Cu2ZnSnS4 [I-42m], +0.8% biaxial strain in the (100) plane
functional: MACE-MPA-0 (machine-learned potential)
volume: 21 Å³ per atom
observed: unstrained Cu2ZnSnS4 (I-4): volume = 20.02 Å³/atom (293 K, diffraction)